Simulation summary

formula & space group & system & method & result & measured \\
\hline
ordered Cs0.5Li0.5Ta0.5Nb0.5O3 & R3m & - & revPBE & theoretical smallest direct gap 3.100 eV & - \\
PbCsBr2I & Amm2 & -1.5% [100] uniaxial strain & DFT (PBE) & theoretical smallest direct gap 1.715 eV & - \\
L11 PtCo & - & -4.5% [0001] uniaxial strain & DFT (PBEsol) & magnetic moment 1.06 μB per atom & unstrained PtCo (L1_0, P4/mmm): saturation moment per atom = 0.95 μB (sample only partially ordered, neutron diffraction) \\
Zn4Si3GeN8 & P1 & - & SevenNet-0+D3(BJ) (machine-learned potential) & volume 10.6 Å³ per atom & - \\
Fe2Mo2NbSc & Imm2 & -0.5% [010] uniaxial strain & DFT (PBEsol) & volume 14.8 Å³ per atom & - \\
V3In3N8 & P-6 & - & PET-OMat-S (machine-learned potential) & shear modulus (Hill average) 18.97 GPa; Young's modulus (Hill average) 53.69 GPa; elastic constant C11 122.7 GPa; elastic constant C12 101.8 GPa; elastic constant C13 74.18 GPa; elastic constant C33 216.1 GPa & - \\
ordered Zr0.5Ti0.5O2 & P-4m2 & 3 GPa & hybrid DFT (HSE06) & theoretical band gap 3.91 eV & Zr0.5Ti0.5O2 (alloy, Pbcn) at ambient pressure: band gap = 3.65 eV (diffuse reflectance at room temperature) \\
TaPd3 & Pm-3m & - & DFT (PBEsol) & density 13.83 g/cm³; mean distance to the nearest neighbour 2.769 Å; lattice constant a 3.916 Å; mean distance from the Pd site to its 12 nearest neighbours 2.769 Å & - \\